Computed values

At the HSE06 hybrid DFT level, a Sc atom occupying a Hf lattice site (Sc_Hf) in ordered Hf0.5Ti0.5Te2 [Imma, orthorhombic] (substitution level 1/4) shows a DOS within ~0.4 eV of EF of 0.182 states/eV per atom. At the DFT (PBEsol) level, a neutral Se monovacancy (V_Se) (site 4 of 5) in Hg6SSe5 [Cm, monoclinic] (periodic cell with 24 atoms) shows an average outward relaxation of the first-neighbor shell around the defect of -0.381 Å and a max. displacement of host atoms of 2.945 Å. According to optB88-vdW, a neutral Al monovacancy (V_Al) in TiAuAl2 [P4/mmm, tetragonal] (periodic cell with 32 atoms) has a DOS within ~0.4 eV of EF of 0.554 states/eV per atom. According to MACE-MPA-0 (machine-learned potential), Nb5Co [Cmmm, orthorhombic] has a wavenumber of the lowest-lying optical phonon at the Brillouin zone centre (negative if imaginary) of 103.4 cm⁻¹. According to r2SCAN meta-GGA, the (110) surface of HfZrAg2 [P4mm] (4.8 Å film) has an electron work function of 4.04 eV. According to TASK, WSSe [P-6m2, hexagonal] has a theoretical maximum gap around the Fermi energy of 0.860 eV and a theoretical HOMO-LUMO energy gap ΔEHL of 0.860 eV. In the lab, WSSe (P3m1) shows an optical gap of 1.9 eV (film, 1 layer, 0 K, photoluminescence). According to r2SCAN meta-GGA, Mg3Ir2PtIn3 [P-62m, hexagonal] has a ΔEf of -0.42 eV/atom. According to HSE06 hybrid DFT, Cu2GeTe3 (copper germanium telluride) [Imm2, orthorhombic] has a DOS within ~0.2 eV of EF of 0.075 states/eV per atom. According to DFT (PBEsol), CaYPd8B2 [P-31m, trigonal] has a DOS within ~0.4 eV of EF of 0.304 states/eV per atom. At the PET-OMAD-S (machine-learned potential) level, the (001) TiSnS4 surface [P2_1/c, monoclinic] (thickness t = 9.1 Å) shows an E_surf of -0.11 J m-2. At the DFT (PBEsol) level, Ti2MoCu [Fm-3m] shows a C44 of 78.13 GPa, a Poisson's ratio (Hill) of 0.327, a longitudinal sound speed in the polycrystalline material of 5.957 km/s, a transverse sound velocity vt of the polycrystalline aggregate of 3.020 km/s and a Debye temperature from elastic wave velocities of 412.9 K. According to N12, a Mn atom occupying a Cd lattice site (Mn_Cd) (site 1 of 5) in Cd5HgS3Se3 [P3m1, trigonal] (substitution level 1/15) has a net spin magnetization integrated over the cell of 4.999 μB and a largest on-site spin moment of 4.195 μB. At the v2-sregTM level, a Na atom occupying an Ag lattice site (Na_Ag) in FeAgCuO4 [C2/c, monoclinic] (substitution level 1/4) shows a DOS within ~0.4 eV of EF of 0.379 states/eV per atom, a spin polarization near EF of -66.59 %, a net spin magnetization integrated over the cell of 7.983 μB and a largest on-site spin moment of 1.937 μB. At the r2SCAN meta-GGA level, a sheet of ZrReS4 shows a unit cell dimension a of 6.778 Å, a lattice parameter b of 11.96 Å and a height difference Δz between the highest and lowest atoms of 3.235 Å. According to DFT (PBEsol), CdHgZn6Se8 [Cm] has a volume of 23.9 A^3/atom. At the HSE06 hybrid DFT level, a sheet of LaH2Cl shows an electron affinity χ of 3.48 eV. According to DFT-LDA, a two-dimensional (2D) nanosheet of AgPbI3 [Cmc2_1, orthorhombic] (2 ML) has an electron affinity χ of 4.06 eV. According to DFT-LDA, a Ge atom occupying a Si lattice site (Ge_Si) in A15 W3Si (with 25% germanium) has a DOS within ~0.4 eV of EF of 0.416 states/eV per atom. According to r2SCAN meta-GGA, Ti5Te8 [C2/m, monoclinic] has a DOS within ~0.4 eV of EF of 0.762 states/eV per atom. At the vdW-DF-C09 level, a Ca atom occupying a Mg lattice site (Ca_Mg) (next to 2 Ir, 5 La, 4 Mg and 1 Rh) in Mg4La2IrRh [Amm2, orthorhombic] (substitution level 1/12) (remark: doubtful: it includes the strain energy of another functional's geometry) shows an energy of substitution of 0.32 eV. At the r2SCAN meta-GGA level, ScZr2Bi [Cmcm, orthorhombic] shows a unit cell dimension a of 4.312 Å, a lattice parameter b of 20.96 Å, a c of 4.318 Å, a ρ of 7.427 g/cm3, an average nearest-neighbor distance of 3.013 Å and a shortest nearest-neighbor distance of 2.975 Å. According to r²SCAN+D3(BJ), a neutral vanadium monovacancy (v_V) in TiVSi4 [C2/m, monoclinic] (36-atom simulation cell, with respect to the elemental phases) has a defect formation energy of 1.72 eV. At the r2SCAN meta-GGA level, the (101) surface of Ca5Pd4Ag [P4/mmm] (13.7 Å film) shows an electron work function of 3.38 eV. At the DFT-LDA level, Sc3Cu3Se4S2 [Cm, monoclinic] (remark: doubtful: it includes the strain energy of another functional's geometry) shows an energy relative to the composition-weighted average of ScCuSe2 and ScCuS2 in their P3m1 forms of 3.092 meV atom⁻¹.